Calculated properties

r2SCAN run on Pd2PtAgB (P4/mmm) finished: bulk modulus B0 = 174 GPa
r2SCAN run on trigonal Sc3NiIr2 (P-3m1) finished: bulk modulus B0 = 154 GPa
r2SCAN run on La2RhPtZn4 (Amm2) finished: bulk modulus B0 = 77 GPa
r2SCAN run on triclinic Nb3W2Mo2 (P-1) finished: bulk modulus B0 = 241 GPa
r2SCAN run on orthorhombic ordered Ba0.5Sr0.5Zn (Pmc2_1) finished: bulk modulus B0 = 23 GPa
r2SCAN run on EuGe2-type barium silicide finished: bulk modulus B0 = 55 GPa; vs expt.: BaSi2 (Pnma): bulk modulus = 27.9 GPa
r2SCAN run on EuNi5 (P6/mmm) finished: bulk modulus B0 = 142 GPa
r2SCAN+U run on LiMo3O4(PO4)3 (P-1) finished: bulk modulus B0 = 58 GPa
r2SCAN run on trigonal GdCu3(OH)6Cl3 (P-3m1) finished: bulk modulus B0 = 65 GPa
r2SCAN+U run on BaLaNiNbO6 (P1) finished: bulk modulus B0 = 152 GPa
r2SCAN+rVV10 run on orthorhombic Rb2As3 (Fmmm) finished: bulk modulus B0 = 16 GPa
r2SCAN run on rhombohedral CeZnPO (R-3m) finished: bulk modulus B0 = 97 GPa
r2SCAN run on monoclinic BaMg2Si2O7 (C2/c) finished: bulk modulus B0 = 69 GPa
r2SCAN run on orthorhombic Mn3Rh3Pt2 (Cmmm) finished: bulk modulus B0 = 194 GPa
r2SCAN run on orthorhombic niobium monoarsenide (Cmcm) finished: bulk modulus B0 = 167 GPa; vs expt.: NbAs (tetragonal, I41md): bulk modulus = 180 GPa (high-pressure XRD)
r2SCAN run on Ho5Mg24 (I-43m) finished: bulk modulus B0 = 42 GPa
r2SCAN+rVV10 run on orthorhombic phosphorus(V) bromide (Pbcm) finished: bulk modulus B0 = 10 GPa
r2SCAN run on tetragonal YTiCo2 (P4/mmm) finished: bulk modulus B0 = 107 GPa
r2SCAN run on tetragonal SmIr2Si2 (I4/mmm) finished: bulk modulus B0 = 180 GPa
r2SCAN run on tetragonal Nb3Si (I-4) finished: bulk modulus B0 = 186 GPa
r2SCAN run on NbPt6Ga (P4/mmm) finished: bulk modulus B0 = 249 GPa
r2SCAN run on tetragonal SrPd2Ge2 (I4/mmm) finished: bulk modulus B0 = 84 GPa
r2SCAN run on tetragonal LaCu2SiP (I4mm) finished: bulk modulus B0 = 109 GPa
r2SCAN run on orthorhombic Na4Cr2O8·3H2O (Fdd2) finished: bulk modulus B0 = 35 GPa